Lattice constant a: theory against experiment

half-Heusler LaPtBi: calculated: DFT (PBE) 6.968 Å; DFT (LDA) 6.812 Å; DFT (r2SCAN) 6.938 Å; DFT (PBEsol) 6.866 Å | expt.: 6.867 Å
Mg2LaCu9 (P63/mmc): calculated: DFT (LDA) 4.955 Å | expt.: 5.073 Å (TbCu9Mg2 type)
Ba3SrTa2O9 (P63/mmc): calculated: DFT (r2SCAN) 6.027 Å | expt.: 6.079 Å (diffraction)
Ba2CuSi2O7 (P-421m): calculated: hybrid DFT (HSE06) 8.316 Å; DFT (r2SCAN) 8.331 Å | expt.: 8.284 Å (diffraction)
kappa-Fe3AlC: calculated: DFT (r2SCAN) 3.793 Å; DFT (PBEsol) 3.713 Å; DFT (PBE) 3.753 Å | expt.: 3.758 Å (CaTiO3 type)
TeBiBr (P3m1): calculated: r2SCAN+D3(BJ) 4.288 Å | expt.: 4.23 Å; 4.251 Å (295 K, powder X-ray diffraction); 4.266 Å
NaAgO (I4/mmm): calculated: DFT (PBE) 9.557 Å; DFT (r2SCAN) 9.415 Å; DFT (PBEsol) 9.36 Å | expt.: 9.52 Å
B1 ErAs: calculated: DFT (PBE) 5.83 Å; DFT (PBEsol) 5.719 Å | expt.: 5.74 Å (NaCl type); 5.732 Å (diffraction); 5.743 Å (NaCl type); 5.75 Å (NaCl type)
UHg2 (P6/mmm): calculated: DFT (PBEsol) 5.061 Å | expt.: 4.98 Å (AlB2 type); 4.99 Å (C32); 4.976 Å (diffraction); 4.986 Å (hexagonal)
NdCoO3 (Pm-3m): calculated: DFT (PBEsol) 3.713 Å | expt.: 3.777 Å (perovskite); 3.77 Å (cubic)
ScBi (Fm-3m): calculated: DFT (LDA) 5.881 Å | expt.: 5.954 Å (NaCl type, X-ray diffraction); 5.95 Å (NaCl type)
PbFCl-type BaFI: calculated: DFT (PBEsol) 4.613 Å; DFT (r2SCAN) 4.671 Å; DFT (PBE) 4.637 Å | expt.: 4.654 Å (PbFCl type, single crystal, X-ray diffraction); 4.66 Å (E0_1 type)